Simulation summary

PbTiO3 [Pm-3m], on the lattice of PbHfO3 by DFT-PBEsol → Poisson's ratio (Voigt–Reuss–Hill average) 0.233, longitudinal sound speed in the polycrystalline material 5.082 km s⁻¹, v_t (polycrystal) 2.998 km s⁻¹, Debye temperature Θ_D from the average sound velocity 410.6 K; vs expt.: unstrained PbTiO3 (perovskite, P4mm): Poisson's ratio 0.2 (ceramic, approximate); unstrained PbTiO3 (P4mm): Debye temperature 337 K (polycrystal, calorimetric, specific heat)
monoclinic Na4K4SiGe3As8 [C2] by DFT-PBE → minimum first-shell distance around As 2.402 Å, longest As bond length in the first coordination shell 2.496 Å
trigonal ordered WS1.75Se0.25 [P3m1] by PBE+D3(BJ) (remark: without LO-TO splitting) → maximum zone-center phonon frequency (no LO-TO splitting) 435 cm-1
δ′-Ti2N [I41/amd] by PET-OMat-S (machine-learned potential) → volume per atom 12.8 Å^3/atom; vs expt.: volume 12.58 Å³/atom (diffraction)
HfMoSe2Te2, sheet by AM05 (remark: doubtful) → work function 4.98 eV
tetragonal BaTiO3 [P4mm], on the lattice of PbTiO3 by DFT-PBEsol → ⟨d_NN⟩ 2.054 Å, average nearest-neighbor distance at the 8-coordinate Ba site 2.752 Å
tetragonal AlLaBaO4 [I4mm], lattice fixed to that of SrLaAlO4 by DFT-PBEsol → minimum optical phonon frequency ω_min at the Γ point (imaginary modes negative) 122.4 cm-1
beta-AgI by DFT-PBEsol (remark: without LO-TO splitting) → maximum zone-center phonon frequency (no LO-TO splitting) 124 cm-1; vs expt.: AgI (P63mc): highest zone-centre phonon 112 cm⁻¹ (nanostructure, Raman scattering)
trigonal AlGaNAs [P3m1], under biaxial strain of +1% in the (0001) plane by DFT-PBE → D(E) averaged from about 0.4 eV below to about 0.4 eV above E_F 0.102 states/eV per atom, strain energy per atom 1.749 meV atom⁻¹, average of the two in-plane principal stresses (tension taken as positive) 1.664 GPa
hexagonal ZrN [P6_3/mmc], initial symmetry P63mc by MACE-MPA-0 (machine-learned potential) → formation energy -1.41 eV/atom; vs expt.: ZrN (fcc metal lattice, Fm-3m): formation enthalpy -365.3 kJ/mol (298 K)
tetragonal B2NAs [P-4m2], (110) plane strained biaxially by +1%, remaining dimensions unchanged by GFN1-xTB (tight binding) (remark: without LO-TO splitting) → maximum zone-center phonon frequency (no LO-TO splitting) 835 cm-1
rhombohedral NbTaLiNaO6 [R3] by DFT-PBE → hole conductivity effective mass (directional harmonic mean) 2.945 m_e
hexagonal Sb2AlP3 [P-6m2] by DFT-PBE → ρ 3.953 g/cm3, ⟨d_NN⟩ 2.574 Å, length of lattice vector a 4.522 Å, lattice parameter c 8.620 Å, average nearest-neighbor distance at the 5-coordinate Al site 2.579 Å
MoSeTe, two-dimensional crystal, ε_biax = -1.2% in plane by MACE-MPA-0 (machine-learned potential) → minimum optical phonon frequency ω_min at the Γ point (imaginary modes negative) 130.5 cm-1
monoclinic Hg5CdSe6 [C2] by r2SCAN+D4 → calculated bandgap energy 1.02 eV
Cd6S2Se3Te [P3m1] by Stillinger-Weber (force field) → volume per atom 27.6 Å^3/atom
SnZnO2 [P4/nmm] by MACE-MPA-0 (machine-learned potential) (remark: doubtful: it includes the strain energy of another functional's geometry) → formation energy -1.30 eV/atom
orthorhombic Hf3Si3N8 [Imm2] by PET-OMat-S+D3(BJ) (machine-learned potential) → minimum optical phonon frequency ω_min at the Γ point (imaginary modes negative) 72.31 cm-1
orthorhombic ordered Hf0.5Zr0.5O2 [Pmma] by PBE+U → volume per atom 21.3 Å^3/atom
3C-SiC by HSE06@PBE → calculated smallest direct gap 5.737 eV; vs expt.: smallest direct gap 6.0 eV (cubic, 300 K)
monoclinic ZrO2 [P21/c] by HSE06@PBE → calculated smallest direct gap 5.610 eV; vs expt.: smallest direct gap 5.3 eV (monoclinic, electron energy loss spectroscopy)
tetragonal Nb2CN [P4/mmm] by DFT-PBE → D(E) averaged from about 0.2 eV below to about 0.2 eV above E_F 0.416 states/eV per atom, Fermi velocity averaged over the Fermi surface 8.316 10⁵ m/s
hexagonal SnPbLi [P6_3/mmc] by DFT (r2SCAN) (remark: doubtful) → D(E) averaged from about 0.2 eV below to about 0.2 eV above E_F 0.420 states/eV per atom
trigonal AgSbBr4 [P3m1] by PBE+D3(BJ) → formation energy -0.51 eV/atom